Computed values

* InAl3P2SbAs (Cm), +2% biaxial (100) strain at constant perpendicular cell length: MN12-SX theoretical energy band gap 1.18 eV
* Ca2LaInSi (I4mm): M06-SX theoretical energy band gap 0.00 eV
* CeNi (Cmcm), -0.5% [010] uniaxial strain: HISS theoretical energy band gap 0.00 eV; vs observed: unstrained CeNi (Cmcm): band gap = 0 eV (a metal, no gap)
* C6H10O3 (P32), under an applied pressure of 2 GPa: SCAN+rVV10 theoretical energy band gap 4.85 eV
* Ti3AlC2 MAX phase, +1.5% [1-100]/[0001] shear strain: HSE03 theoretical energy band gap 0.00 eV; vs observed: unstrained Ti3AlC2 (MAX phase, P63/mmc): band gap = 0 eV (a metal, no gap)
* Zr2Pt3S5Se5 (P3m1): HSE06+D3 theoretical energy band gap 0.60 eV
* Ru2Mo2Si3Ge (P4mm): DFT-LDA theoretical energy band gap 0.00 eV
* Pd5GeP (P4/mmm): vdW-DF3-opt2 theoretical energy band gap 0.00 eV
* AuNi2InSn4 (P-3m1), (11-20) biaxial strain, ε = -0.5%: HSE theoretical energy band gap 0.00 eV
* TiNi3 (P63/mmc): r²SCAN theoretical energy band gap 0.00 eV
* PS (C2/c), under an applied pressure of 3 GPa: PBEsol+D3(BJ) theoretical energy band gap 1.44 eV
* Y3IrZn2 (P4/mmm): HSE theoretical energy band gap 0.00 eV
* Cr6O (P-31m): r²SCAN-L theoretical energy band gap 0.00 eV
* hexagonal La2O3 (P-3m1), +2.4% [0001]/[1-100] shear strain: DD-PBE0 theoretical energy band gap 5.68 eV; vs observed: unstrained La2O3 (P-3m1): band gap = 6.0 eV
* Ta2MoS4Se2 (P-6m2), +1.5% biaxial strain in the (0001) plane: r²SCAN+rVV10 theoretical energy band gap 0.00 eV
* HfPt2Se3Te3 (P3m1): OFR2 theoretical energy band gap 0.00 eV
* PtPdGe2 (Pmn21), +1.5% biaxial strain in the (001) plane: HSE theoretical energy band gap 0.00 eV
* AgH4C2N3S2 (P21/c): HSE06+D3(BJ) theoretical energy band gap 3.72 eV
* Al2BAs3 (Imm2), +0.75% [001]/[100] shear strain: GW (G0W0 from r²SCAN) theoretical energy band gap 1.49 eV
* IrSbTe (Pmn21): HSE theoretical energy band gap 0.42 eV
* Ti2W10Al3Cu (Fmm2), (001) biaxial strain, ε = +4.5%: GGA-PBEsol theoretical energy band gap 0.00 eV
* Li2HfF6 (P-31m): GW (G0W0 from r²SCAN) theoretical energy band gap 12.12 eV
* Ga5Al3P8 (Amm2): HSE theoretical energy band gap 2.28 eV
* UCoGa (P-62m): r²SCAN (remark: doubtful) theoretical energy band gap 0.00 eV; vs observed: band gap = 0 eV (ZrNiAl type, a metal, no gap)
* Ga4NPAs2 (I-42m): HSE theoretical energy band gap 0.83 eV
* K3SiH7 (P4/mbm): HSE06@PBE theoretical energy band gap 4.05 eV
* ScRhH6 (R-3m), using the YRhH6 cell parameters: r²SCAN theoretical energy band gap 0.62 eV
* B2ClBr5 (Pm), under an applied pressure of 2 GPa: MGGAC theoretical energy band gap 4.47 eV
* SnBr2 (P42/mnm): GW (G0W0 from r²SCAN) theoretical energy band gap 2.39 eV; vs observed: SnBr2 (Pnma): band gap = 3.5 eV (single crystal, 300 K, optical absorption)
* RbAlP (C2/m), -1.6% [010] uniaxial strain: HSE theoretical energy band gap 1.30 eV
* Al5PSb4 (R3m): HSE theoretical energy band gap 0.94 eV
* delta-AuSn, (0001) biaxial strain, ε = +1%: HSEsol theoretical energy band gap 0.00 eV; vs observed: unstrained AuSn (B8_1, P63/mmc): band gap = 0 eV (a metal, no gap)